Computed values

- HgAlSbTe (R3m): DD-RSH-CAM with spin-orbit coupling theoretical difference between the lowest direct and fundamental band gaps (E_dir − Eg) in DD-RSH-CAM 0.00 eV
- MgSi(BO3)2 (R-3): HSE06 hybrid DFT theoretical energy gap 7.80 eV
- Cr2SiO4 (Fddd): HSE06 hybrid DFT Heyd–Scuseria–Ernzerhof (HSE06) bulk modulus B 104 GPa, modulus of rigidity from HSE06 64 GPa, modulus of elasticity (HSE06) 159 GPa; vs experiment: bulk modulus 94.7 GPa (single crystal, high-pressure single-crystal X-ray diffraction to 9.2 GPa)
- zirconium tantalum carbide (Zr2Ta2C3) (C2/m): r2SCAN meta-GGA density 10.09 g/cm3, energy relative to competing phases 8 meV atom⁻¹, cohesive energy Ec 8.00 eV/atom, DOS at EF 0.29 per eV per atom
- zirconium copper sulfide (Zr3CuS) (Cmcm): r2SCAN meta-GGA formation energy per atom -0.81 eV/atom
- scandium hafnium nitride (ScHf3N4) (Pm-3m), S interstitial: r2SCAN meta-GGA (remark: with one N atom pushed out of its site, with the framework broken) binding energy of an extra sulfur atom to the host lattice -5.66 eV
- bismuth indium sulfide (BiInS2) (R-3m), (10-17) surface plane: r2SCAN meta-GGA surface energy 0.20 J/m^2
- actinium indium sulfide (Ac3InS6) (Cmc21): r²SCAN+rVV10 mean atomic volume 29.1 Å³ per atom